DFT results

Nb7Ni6 (space group R-3m), +3% biaxial strain in the (0001) plane by DFT-PBE → unit cell dimension a 5.075 angstrom, cell parameter along the c axis 26.32 angstrom, volumetric mass density 8.508 g/cc, mean nearest-neighbor separation 2.573 angstrom, minimum first-shell distance around Nb 2.537 angstrom, distance from niobium to the furthest atom in its first coordination sphere 3.216 angstrom
rutile germanium dioxide (space group P4$_{2}$/mnm), uniaxially strained by -3.6% along [001] by GW (G0W0 from PBE) → calculated band-gap energy 4.17 eV; vs expt.: unstrained GeO2 (rutile, P42/mnm): band gap = 4.68 eV
rutile-type beryllium fluoride by DFT-PBE → energy per atom referenced to the P3121 structure 309.3 meV atom⁻¹
monoclinic Mg$_{2}$ZnO$_{3}$ (space group C2/m) by MACE-MPA-0 (machine-learned potential) → total energy minus that of the C2/m configuration in which 50% of pairs are unlike 6.520 meV atom⁻¹
trigonal selenium (space group P3$_{1}$21), (0001) biaxial strain, ε$_{∥}$ = +2%, ε$_{⊥}$ = 0 by PBE+D3(BJ) (remark: without LO-TO splitting) → top zone-centre optical mode 204 cm⁻¹; vs expt.: unstrained Se (chain-structured selenium, P3121): highest zone-centre phonon = 236 cm⁻¹ (powder, Raman spectroscopy)
rhombohedral SnGeSeTe (space group R3m), uniaxially strained by +2% along [0001] by DFT-PBE → elastic strain energy 0.902 meV atom⁻¹, uniaxial stress (tension positive) 0.501 GPa
Ge6SSe2Te3 (space group C2), -0.5% biaxial strain in the (001) plane by HSE06@PBE (remark: doubtful: the step to a band edge, which was taken from another method's bands, may not hold here) → calculated minimum direct band gap 0.604 eV
Sr2MnAlF9 (space group P21) by PBE+U → highest spin magnetic moment among all atomic sites 4.660 μ_B
rocksalt lithium hydride by PET-OMAD-S (machine-learned potential) → atomic volume 7.8 Å³/atom; vs expt.: volume = 8.16 Å³/atom (diffraction)
TaMoCN (space group P3m1) by DFT (LDA) → mean density of states in a window of roughly ±0.4 eV centred on E$_{F}$ 0.301 states/eV per atom
Ag2Cd (space group I4/mmm), +1.5% biaxial strain in the (001) plane, other dimensions held by vdW-DF-cx → mean density of states in a window of roughly ±0.2 eV centred on E$_{F}$ 0.289 states/eV per atom, elastic strain energy 5.005 meV atom⁻¹, average in-plane stress (tensile positive) 2.862 GPa
ZrHfO4 (space group P21/c) by DFT (LDA) → calculated band-gap energy 3.61 eV